According to TASK, Nb5Se4 (No. 87) (under biaxial strain of +3% in the (110) plane) has an electronic DOS in a window of about ±0.2 eV centered on the Fermi energy of 0.477 states/eV per atom.
At the rSCAN level, Mg2HfBiO6 (No. 146) (under biaxial strain of -1.2% in the (0001) plane) shows an electronic DOS in a window of about ±0.2 eV centered on the Fermi energy of 0.483 states/eV per atom.
At the DFT (r2SCAN) level, BaPbTa2O6 (No. 123) shows an electronic DOS in a window of about ±0.2 eV centered on the Fermi energy of 0.339 states/eV per atom.
At the DFT (LDA) level, AuAg4NiSn2 (No. 38) shows an electronic DOS in a window of about ±0.2 eV centered on the Fermi energy of 0.392 states/eV per atom.
According to PBEsol+SOC, CaLaFe4Si4 (No. 123) has an electronic DOS in a window of about ±0.2 eV centered on the Fermi energy of 0.766 states/eV per atom.
According to BLYP, MnCo2Ge (Fm-3m) (+1.6% biaxial strain in the (001) plane) has an electronic DOS in a window of about ±0.2 eV centered on the Fermi energy of 0.378 states/eV per atom, a mean carrier speed at the Fermi energy of 4.654 10⁵ m/s, a spin polarization near EF of 76.71 %, a maximum atom-resolved spin moment of 3.058 Bohr magnetons, a strain energy per atom of 3.774 meV atom⁻¹ and a mean in-plane stress (negative in compression) of 2.990 GPa. As measured, unstrained MnCo2Ge (Fm-3m) has an ordered moment of 3.25 μB (for Mn, XMCD).
At the DFT-PBEsol level, MoZn2Cu (No. 139) shows an electronic DOS in a window of about ±0.2 eV centered on the Fermi energy of 0.743 states/eV per atom, a mean carrier speed at the Fermi energy of 2.569 10⁵ m/s, a spin polarization near EF of -36.77 % and a maximum atom-resolved spin moment of 0.647 Bohr magnetons.
According to r2SCAN-L, Ni3Sn (No. 225) has an electronic DOS in a window of about ±0.2 eV centered on the Fermi energy of 0.708 states/eV per atom and a mean carrier speed at the Fermi energy of 4.628 10⁵ m/s.
At the DFT-PBEsol level, UAl3 (Pm-3m) (+1.5% uniaxial strain along [001]) (remark: not the ground state) shows an electronic DOS in a window of about ±0.2 eV centered on the Fermi energy of 1.443 states/eV per atom, a spin polarization near EF of 49.04 %, a maximum atom-resolved spin moment of 1.764 Bohr magnetons, a strain energy per atom of 1.942 meV atom⁻¹ and a uniaxial stress (tension positive) of 2.149 GPa.
According to DFT (r2SCAN), Ga2B2As3Sb (No. 156) (under biaxial strain of -2% in the (10-10) plane) has an electronic DOS in a window of about ±0.2 eV centered on the Fermi energy of 0.130 states/eV per atom, a strain energy per atom of 9.194 meV atom⁻¹ and a mean in-plane stress (negative in compression) of -3.990 GPa.
At the optB88-vdW level, Ag9Cu (No. 12) (+2% strain along [001], no Poisson relaxation) shows an electronic DOS in a window of about ±0.2 eV centered on the Fermi energy of 0.242 states/eV per atom.
At the DFT (r2SCAN) level, PbGe4 (No. 166) (in the SnGe4 lattice) shows an electronic DOS in a window of about ±0.2 eV centered on the Fermi energy of 0.209 states/eV per atom.
At the DFT (LDA) level, Mo4Cu3 (No. 69) (+3.6% axial strain in the [001] direction) shows an electronic DOS in a window of about ±0.2 eV centered on the Fermi energy of 0.637 states/eV per atom.
At the OFR2 level, Sc3InO (Pm-3m) shows an electronic DOS in a window of about ±0.2 eV centered on the Fermi energy of 0.659 states/eV per atom.
According to hybrid DFT (HSE06), In2Cu2BiSb (P-4m2) (at 2 GPa) (remark: doubtful: the k-mesh, or the interpolation on it, may be too coarse) has an electronic DOS in a window of about ±0.2 eV centered on the Fermi energy of 0.372 states/eV per atom.
At the HSE12s level, Ti4O5 (No. 87) (+3% axial strain in the [001] direction) shows an electronic DOS in a window of about ±0.2 eV centered on the Fermi energy of 0.175 states/eV per atom, a strain energy per atom of 12.11 meV atom⁻¹ and a uniaxial stress (tension positive) of 12.90 GPa.
At the DFT (LDA) level, BaVMnP2 (I-4m2) (-2.25% biaxial strain in the (001) plane) shows an electronic DOS in a window of about ±0.2 eV centered on the Fermi energy of 0.600 states/eV per atom, a spin polarization near EF of -11.56 % and a maximum atom-resolved spin moment of 0.956 Bohr magnetons.
According to DFT (r2SCAN), Cs2NaSmCl6 (Fm-3m) (at 6 GPa) has an electronic DOS in a window of about ±0.2 eV centered on the Fermi energy of 0.810 states/eV per atom, a spin polarization near EF of 100 % and a maximum atom-resolved spin moment of 4.958 Bohr magnetons.
At the rev-vdW-DF2 level, I (No. 139) (under 2 GPa pressure) shows an electronic DOS in a window of about ±0.2 eV centered on the Fermi energy of 0.493 states/eV per atom and a mean carrier speed at the Fermi energy of 12.38 10⁵ m/s.
At the DFT (r2SCAN) level, FeCo4Cu3 (Pmmm) (+1% biaxial strain in the (100) plane) shows an electronic DOS in a window of about ±0.2 eV centered on the Fermi energy of 0.514 states/eV per atom, a spin polarization near EF of -58.12 % and a maximum atom-resolved spin moment of 3.105 Bohr magnetons.
According to r2SCAN+SOC, La2MnCo3P4 (No. 115) has an electronic DOS in a window of about ±0.2 eV centered on the Fermi energy of 0.490 states/eV per atom.
At the r2SCAN+SOC level, BaIn6Al2 (No. 123) (remark: doubtful) shows an electronic DOS in a window of about ±0.2 eV centered on the Fermi energy of 0.550 states/eV per atom.
At the rVV10 level, GePb2C2Sn (No. 119) shows an electronic DOS in a window of about ±0.2 eV centered on the Fermi energy of 0.417 states/eV per atom.
According to DFT (LDA), Hf4IrNi3 (No. 166) has an electronic DOS in a window of about ±0.2 eV centered on the Fermi energy of 0.952 states/eV per atom.
According to rev-vdW-DF2, VHfSe3Te (No. 6) has an electronic DOS in a window of about ±0.2 eV centered on the Fermi energy of 0.525 states/eV per atom and a maximum atom-resolved spin moment of 1.298 Bohr magnetons.
According to DFT (r2SCAN), SrRuO3 (No. 74) (under biaxial strain of -2% in the (010) plane) has an electronic DOS in a window of about ±0.2 eV centered on the Fermi energy of 0.245 states/eV per atom, a spin polarization near EF of -95.95 %, a maximum atom-resolved spin moment of 1.421 Bohr magnetons, a strain energy per atom of 13.17 meV atom⁻¹ and a mean in-plane stress (negative in compression) of -8.767 GPa. Experimentally, unstrained SrRuO3 (perovskite, Pnma) has an ordered moment of 1.4 μB (for Ru, neutron diffraction).
According to AM05, Ru2Al3 (No. 139) has an electronic DOS in a window of about ±0.2 eV centered on the Fermi energy of 0.286 states/eV per atom.
According to MS-B86bl, Ni4AgAl3 (No. 123) has an electronic DOS in a window of about ±0.2 eV centered on the Fermi energy of 0.550 states/eV per atom.
According to hybrid DFT (HSE06), Pt3Ag2Cu2 (No. 12) has an electronic DOS in a window of about ±0.2 eV centered on the Fermi energy of 0.424 states/eV per atom.
According to r2SCAN+rVV10, Ge2HgS2Te (No. 164) has an electronic DOS in a window of about ±0.2 eV centered on the Fermi energy of 0.146 states/eV per atom.
According to DFT (r2SCAN), Pt5FeZn4 (No. 123) has an electronic DOS in a window of about ±0.2 eV centered on the Fermi energy of 0.333 states/eV per atom, a spin polarization near EF of -34.46 % and a maximum atom-resolved spin moment of 3.331 Bohr magnetons.
At the DFT (LDA) level, IrNi5 (No. 189) shows an electronic DOS in a window of about ±0.2 eV centered on the Fermi energy of 1.712 states/eV per atom, a spin polarization near EF of -40.46 %, a maximum atom-resolved spin moment of 0.657 Bohr magnetons, a magnetocrystalline anisotropy energy (MAE, easy axis positive) of 0.519 meV atom⁻¹, a Ku of 7.709 MJ/m³ and an orbital magnetic moment of the most magnetic element of -0.010 Bohr magnetons.